{"formula": "Sc4ZrZn", "sg": "P4/mmm", "xc": "PBEsol", "density of states within about 0.4 eV of the Fermi level [states/eV per atom]": 1.303}
{"formula": "Ta3Mn3Ir3Al2Tl", "sg": "Imm2, orthorhombic", "case": "-2.25% equibiaxial strain in (001), other strain components zero", "xc": "PBEsol", "remark": "without LO-TO splitting", "top optical phonon [cm-1]": 353}
{"formula": "KCl", "sg": "Cmcm, orthorhombic", "xc": "r²SCAN", "lattice constant a [Å]": 5.347, "lattice constant b [Å]": 9.255, "lattice constant c [Å]": 6.241, "density [g/cm³]": 1.603, "mean distance to the nearest neighbour [Å]": 3.086, "mean distance from Cl to its 5 nearest neighbours [Å]": 3.100, "experiment": "KCl (sylvine, cubic, Fm-3m): density = 1.99 g/cm³"}
{"formula": "TiPdGe", "sg": "P-62m, hexagonal", "case": "under uniaxial strain of +1% in the [11-20] direction", "xc": "rev-vdW-DF2", "density of states within about 0.2 eV of the Fermi level [states/eV per atom]": 0.510, "energy relative to the unstrained cell [meV/atom]": 0.548, "uniaxial stress, positive in tension [GPa]": 1.349}
{"formula": "V2O5", "sg": "P-1, triclinic", "case": "under uniaxial strain of +2% in the [100] direction", "xc": "DD-r2SCANH", "calculated band gap [eV]": 3.89, "experiment": "unstrained V2O5 (Pmmn): band gap = 2.06 eV (powder, diffuse reflectance)"}
{"formula": "Cd4STe3", "sg": "P3m1", "xc": "PBEsol", "volume [Å³/atom]": 31.7}
{"formula": "MoRhAl", "sg": "I4mm, tetragonal", "xc": "r2SCAN-L", "energy of formation [eV/atom]": -0.48}
{"formula": "Rb3LuBr4Cl2", "sg": "P-1, triclinic", "xc": "MS1", "energy of mixing from Rb3LuCl6 and Rb3LuBr6 in the R-3 structure [meV/atom]": -6.926}
{"formula": "Li2PtO3", "sg": "C2/m, monoclinic", "xc": "BLYP", "remark": "doubtful", "hole mass (harmonic mean over directions) [m_e]": 4.179}
{"formula": "ordered Ga0.8In0.2As", "sg": "I-4m2, tetragonal", "xc": "PET-OMAD-S (machine-learned potential)", "volume [Å³/atom]": 23.8}
{"formula": "LaAgZnGa2", "sg": "I-4m2, tetragonal", "xc": "PBEsol", "resistivity times mean free path, ρλ (in the basal plane) [10⁻¹⁶ Ω m²]": 15.71, "resistivity times mean free path, ρλ (along c) [10⁻¹⁶ Ω m²]": 11.39, "Poisson's ratio (Hill average)": 0.274, "longitudinal speed of sound in a polycrystal [km/s]": 4.389, "transverse speed of sound in a polycrystal [km/s]": 2.448, "elastic Debye temperature [K]": 300.4}
{"formula": "Sc3FeO", "sg": "Pm-3m, cubic", "case": "biaxial ε∥ = -1.5%, (111) plane", "xc": "AM05", "net moment [μB/atom]": 0.24}